{"compound": "cubic BaFeO₃", "system": "+2.4% uniaxial strain along [111], other dimensions held", "method": "r²SCAN", "magnetization M [μB per atom]": 0.8, "experiment": "unstrained BaFeO3 (cubic perovskite, Pm-3m): saturation moment per atom 0.7 μB (powder, in a saturating field, magnetisation)"}
{"compound": "Hf2V2SSe7", "space_group": "P3m1", "method": "rev-vdW-DF2", "remark": "doubtful: the cell isn't fully relaxed", "magnetization M [μB per atom]": 0.1}